First-principles data

We ran RPBE on Si3Ge2Sn (P3m1) (remark: doubtful: it includes the strain energy of another functional's geometry) and found that its formation energy is 0.12 eV/atom. We ran PBE on a (100)-oriented surface of Pt-Au-Cu compound Pt3Au2Cu (C2/m, #12) (12.7 Å thick film) and found that its density of states within about 0.2 eV of the Fermi level is 0.586 states/eV per atom. When the (100) surface of HfZrN2 (Pmmn) (7.9 Å film) is calculated with PET-OMAD-S (machine-learned potential), the surface energy is 2.55 J/m2. We ran PBEsol on ordered PtGe0.5Si0.5 (Pmc21, #26) and found that its density of states within about 0.4 eV of the Fermi level is 0.249 states/eV per atom. When a sheet of molybdenum niobium sulfide (MoNbS4) is calculated with PW91 (remark: doubtful), the density of states within about 0.4 eV of the Fermi level is 0.464 states/eV per atom. We ran r2SCAN on P at a substitutional site (P_Sn) in gray tin (tin) (substitution level 1/32) and found that its lattice constant a is 6.546 Å, its mean distance from the doped site to its 4 nearest neighbours is 2.673 Å and its change in volume per atom is -0.999 %. When lutetium scandium nickel antimonide (LuScNi2Sb2) (R3m, #160) is calculated with PBEsol, the bulk modulus is 111 GPa. Experiment gives InSe (gamma, layered, R3m) an optical gap of 1.9 eV (few layers, 2 layers, photoluminescence). When a sheet of InSe (R3m) (2 layers) is calculated with optB86b-vdW, the calculated band gap is 1.01 eV. We ran TPSS on the Ti-Mo compound TiMo5 (P4/mmm, #123) and found that its calculated band gap is 0.00 eV. When ordered SnS0.5Se0.5 (Pmn21, #31) is calculated with HSE06, the calculated smallest direct gap is 1.500 eV. We ran HSEsol on Zn2PBr (R3m) and found that its calculated smallest direct gap is 0.684 eV. In the lab, NiFe (P4/mmm) shows a volume of 11.49 Å³/atom (diffraction). We ran CHGNet 0.3.0 (machine-learned potential) on NiFe (Cccm) and found that its volume is 11.2 Å³/atom. When a (10-10)-oriented surface of tantalum molybdenum nitride (TaMoN2) (P-3m1, #164) (10.0 Å thick film) is calculated with PBE, the work function is 4.20 eV. When a (111) film of Zr-Ir compound ZrIr3 (~9 Å thick, outermost Ir replaced by Ru) is calculated with PBE, the density of states within about 0.2 eV of the Fermi level is 1.230 states/eV per atom, the spin polarisation near the Fermi level is 0.67 % and the largest spin moment on one atom is 0.029 μB. When the (11-20) surface of TaWN2 (P-6m2) (7.3 Å film) is calculated with r2SCAN (remark: doubtful: it includes the strain energy of another functional's geometry), the surface energy is 2.35 J/m2. We ran r²SCAN+rVV10 on a sheet of ordered MoTe1.5S0.5 (Cm, #8) (2 layers thick) and found that its mean distance to the nearest neighbour is 2.562 Å, its height between the outermost atoms is 10.79 Å and its mean spacing of the layers is 7.053 Å. When substitutional Co on the Fe site (Co_Fe) in Fe-Ni compound FeNi2 (I4/mmm, #139) (doped with 20% cobalt) is calculated with r2SCAN, the density of states within about 0.4 eV of the Fermi level is 0.730 states/eV per atom, the spin polarisation near the Fermi level is -61.23 %, the net spin moment of the cell is 19.89 μB and the largest spin moment on one atom is 2.924 μB. When CoFe (phase not stated) is measured, the density is 8.3 g/cm³ (Permendur, nominal 50% Co). We ran PBE on CoFe (P-6m2) and found that its lattice constant a is 2.499 Å, its lattice constant c is 4.200 Å, its density is 8.390 g/cm³, its mean distance to the nearest neighbour is 2.499 Å and its shortest distance between two atoms is 2.499 Å. We ran PBEsol on the (100) surface of TiNbO4 (I-4m2) (3.9 Å film) and found that its mean distance to the nearest neighbour is 1.869 Å, its distance between the film's outermost nuclei is 2.317 Å and its shortest distance between two atoms is 1.788 Å. We ran PBE on ordered TiSe0.5S0.5(100) surface (Imm2, #44) (10.0 Å thick film) and found that its surface energy is 1.36 J/m2. We ran rev-vdW-DF2 on a sheet of CrPS4 (chromium thiophosphate) (C2/m, #12) (layer number N = 1) and found that its largest spin moment on one atom is 2.777 μB. When a (001)-oriented surface of barium silver tin sulfide (BaAg2SnS4) (I222, #23) (8.3 Å thick film) is calculated with PBE, the surface energy is 0.20 J/m2. We ran PBEsol on titanium niobium nitride (Ti5NbN6) (C2/m, #12) and found that its volume is 9.5 Å³/atom. When titanium zinc telluride (TiZnTe4) (P2/m, #10) is calculated with PBEsol, the density of states within about 0.4 eV of the Fermi level is 0.482 states/eV per atom. As measured, bulk ZnSe (F-43m) has a band gap of 2.7 eV (bulk). When a (110)-oriented surface of ZnSe (zinc(II) selenide) (8.1 Å thick film) is calculated with PBEsol, the calculated smallest direct gap is 1.904 eV. We ran PBE on a (110) film of Ir-Co-Al compound IrCoAl2 (thickness ≈ 8 Å) and found that its work function is 4.98 eV. We ran LAK on dhcp aluminum (P63/mmc, #194) and found that its density of states within about 0.4 eV of the Fermi level is 0.365 states/eV per atom. When a (11-20)-oriented surface of cobalt nickel silicide (CoNiSi4) (R-3m, #166) (7.5 Å thick film) is calculated with PBE, the work function is 4.82 eV. We ran LDA on ZrSnGeSi3N8 (R3m, #160) and found that its calculated widest gap near the Fermi level is 0.884 eV and its calculated gap between filled and empty levels is 0.884 eV. We ran LDA on a neutral Ti-on-Zr antisite defect (Ti_Zr) in ZrTiNO (R3m, #160) (supercell of 28 atoms) and found that its density of states within about 0.4 eV of the Fermi level is 0.421 states/eV per atom. We ran optB86b-vdW on the (11-20) surface of InAl2As3 (P3m1) (8.3 Å film) (remark: doubtful: it includes the strain energy of another functional's geometry) and found that its surface energy is 0.75 J/m2. We ran PBE on InGaNAs (P3m1, #156) and found that its density of states within about 0.2 eV of the Fermi level is 0.105 states/eV per atom.